Q: What does GLLB-SC give for HfO2 (Pnma) (on the lattice of TiO2)?
A: The theoretical smallest direct gap is 8.490 eV.
Experimentally, unstrained HfO2 (monoclinic, P21/c) has a smallest direct gap of 5.61 eV (powder, 300 K, diffuse reflectance).

Task: estimate the GW (G₀W₀@PBE) result for ordered Sc0.5Ga0.5N (P3m1) (constrained to the ScInN2 lattice).
Answer: theoretical smallest direct gap 1.800 eV

Task: estimate the r²SCAN result for indium scandium aluminum nitride (In2ScAlN4) (Cm) (uniaxially strained by +2% along [100], zero transverse strain).
Answer: theoretical smallest direct gap 1.676 eV

Q: What does PBE0@PBE give for Zr3Si3N8 (R3) (under uniaxial strain of -0.5% in the [0001] direction)?
A: The theoretical smallest direct gap is 4.473 eV.

Q: What does PBEsol+D3 give for CdZn3S3Se (Pm) (+0.5% biaxial strain parallel to (001))?
A: The theoretical smallest direct gap is 1.493 eV.

Task: estimate the GW (G₀W₀@PBEsol) result for HfZrO4 (P-4m2).
Answer: theoretical smallest direct gap 6.050 eV

Task: estimate the r2SCANh result for B1 ScN (+3.6% biaxial strain parallel to (001)).
Answer: theoretical smallest direct gap 2.004 eV
In the lab, unstrained ScN (rock-salt, Fm-3m) shows a smallest direct gap of 2.1 eV.

Task: estimate the LDA result for ordered W0.5Mo0.5Te2 (P-3m1) (-0.75% biaxial strain parallel to (0001)).
Answer: theoretical smallest direct gap 0.979 eV

Q: What does HSE06@PBE give for AlB7N8 (Amm2)?
A: The theoretical smallest direct gap is 4.597 eV.

Task: estimate the GGA-PBEsol result for a freestanding sheet of ordered MoS0.5Se1.5 (ε_yy = +2%, other strain components zero, y in-plane and ⊥ shortest lattice vector).
Answer: theoretical smallest direct gap 1.498 eV

Q: What does GGA-PBE give for calcium zirconium hafnium oxide (Ca2ZrHfO6) (Fm-3m)?
A: The theoretical smallest direct gap is 3.499 eV.

Task: estimate the HSE06+D4 result for ordered Sr0.5Ca0.5O (R-3m) (under uniaxial strain of -1.2% in the [0001] direction).
Answer: theoretical smallest direct gap 5.190 eV

Task: estimate the GGA-PBEsol result for AlBN2 (P-4m2) ((100) plane strained biaxially by +2%, remaining dimensions unchanged).
Answer: theoretical smallest direct gap 2.837 eV

Task: estimate the HSEsol result for indium copper sulfide (InCuS2) (P3m1).
Answer: theoretical smallest direct gap 1.553 eV
Experiment gives InCuS2 (chalcopyrite, I-42d) a band gap of 1.53 eV.

Q: What does WC give for scandium aluminum nitride (Sc2AlN3) (P-3m1) (under uniaxial strain of +1% in the [11-20] direction)?
A: The theoretical smallest direct gap is 1.260 eV.

Q: What does HSEsol give for Al7GaN4P4 (Pm) (remark: doubtful: the step to a band edge, which was taken from another method's bands, may not hold here)?
A: The theoretical smallest direct gap is 0.380 eV.

Task: estimate the GW (G₀W₀@PBE) result for rock-salt BaSe (Fm-3m).
Answer: theoretical smallest direct gap 3.310 eV
When it is measured, the smallest direct gap is 3.66 eV (NaCl structure, 2 K, at X).

Q: What does TPSS give for yttrium scandium tantalum oxide (YScTa2O8) (P2)?
A: The theoretical smallest direct gap is 4.348 eV.

Task: estimate the GW (G₀W₀@PBE) result for ordered In0.25Ga0.75P (R3m) (under uniaxial strain of +2.4% in the [1-100] direction).
Answer: theoretical smallest direct gap 1.495 eV

Q: What does HSE06 give for ordered InAs0.75P0.25 (P-43m)?
A: The theoretical smallest direct gap is 0.435 eV.

Task: estimate the HSE06@PBE result for zirconium platinum sulfide (ZrPtS4) (P2/c) (under 2 GPa pressure).
Answer: theoretical smallest direct gap 1.266 eV

Q: What does HSEsol give for AgCuZrS3 (Cmcm)?
A: The theoretical smallest direct gap is 1.405 eV.

Task: estimate the GGA-PBE result for lead zirconium titanium oxide (Pb2ZrTiO6) (Pmm2) (under uniaxial strain of -4.5% in the [010] direction).
Answer: theoretical smallest direct gap 2.348 eV

Q: What does PBE0@PBE give for tin tungsten oxide (SnWO5) (Pmn2_1) (-1.5% biaxial strain parallel to (010))?
A: The theoretical smallest direct gap is 3.687 eV.